hexagonal Ca5P3 (P6_3/mcm) / r2SCAN+rVV10 / volume: 24.4 Å³ per atom
Mg5Co2Ti7N14 (C2/m) / r2SCAN / volume: 9.6 Å³ per atom
cubic Ta2Sc6C7 (P4_332) / r2SCAN / volume: 13.1 Å³ per atom
orthorhombic Sm2Ge2O7 (Pnma) / r2SCAN / volume: 14.3 Å³ per atom
kesterite Cu2ZnSiS4 (I-4) / r2SCAN / volume: 17.9 Å³ per atom; vs experiment: Cu2ZnSiS4 (Pmn21): volume 18.26 Å³/atom (296 K, diffraction)
La4Sb2O (I4/mmm) / r2SCAN+rVV10 / volume: 28.8 Å³ per atom
triclinic Zr7GdO15F (P1) / r2SCAN / volume: 11.7 Å³ per atom
monoclinic Ta4Hf8Sc4C15 (P2/c) / r2SCAN / volume: 12.5 Å³ per atom
rhombohedral Ti7Sc6N12 (R-3) / r2SCAN / volume: 10.7 Å³ per atom
hexagonal ReCuN2 (P-6m2) / r2SCAN / volume: 10.7 Å³ per atom
trigonal InScCuAgO4 (P3m1), treated as non-magnetic / HSE06 / volume: 13.8 Å³ per atom
Ca5CdWO6F6 (P1) / r2SCAN / volume: 13.6 Å³ per atom
cubic In2CaO4 (Fd-3m) / HSE06 / volume: 14.2 Å³ per atom
tetragonal AuZr (P4/mmm) / r2SCAN / volume: 20.1 Å³ per atom
MnFeAl12 (Amm2) / r2SCAN / volume: 14.9 Å³ per atom
orthorhombic CsC4 (Pmma) / r2SCAN+rVV10 / volume: 12.9 Å³ per atom
rhombohedral ZnSrBaTeO6 (R-3) / r2SCAN+rVV10 / volume: 13.5 Å³ per atom
orthorhombic HgSrS2 (Pnma) / r2SCAN / volume: 26.2 Å³ per atom
trigonal TcW18S35 (P3m1) / r2SCAN+rVV10 / volume: 17.9 Å³ per atom
hexagonal Hf3MgN4 (P6_3/mmc) / r2SCAN / volume: 11.4 Å³ per atom
tetragonal Ir5ScKGe2 (P4/mmm) / r2SCAN / volume: 18.7 Å³ per atom
tetragonal Pt2Ti2GeSi (P-4m2) / r2SCAN / volume: 17.2 Å³ per atom
orthorhombic SnCa2SeI4 (Cmcm) / r2SCAN / volume: 41.4 Å³ per atom
rhombohedral Ir2Nd2O7 (R-3) / r2SCAN / volume: 12.4 Å³ per atom
tetragonal AlInF4 (I4/mcm) / r2SCAN / volume: 13.7 Å³ per atom
monoclinic V2U2CuKO12 (Pc) / r2SCAN / volume: 16.2 Å³ per atom
triclinic InTeO5H (P-1) / r2SCAN / volume: 14.7 Å³ per atom
tetragonal GeMoO5 (P4/n) / r2SCAN+rVV10 / volume: 12.0 Å³ per atom
tetragonal Ta4SiS2 (I4/mcm) / r2SCAN / volume: 16.6 Å³ per atom
RaGeO3 (P63/mmc) / r2SCAN / volume: 14.9 Å³ per atom
monoclinic Sn3Pb3Se5S (Cm) / vdW-DF3-opt2 / volume: 27.4 Å³ per atom
cubic Ru4Cu3NdO12 (Im-3) / r2SCAN / volume: 10.4 Å³ per atom; vs experiment: volume 10.36 Å³/atom (diffraction)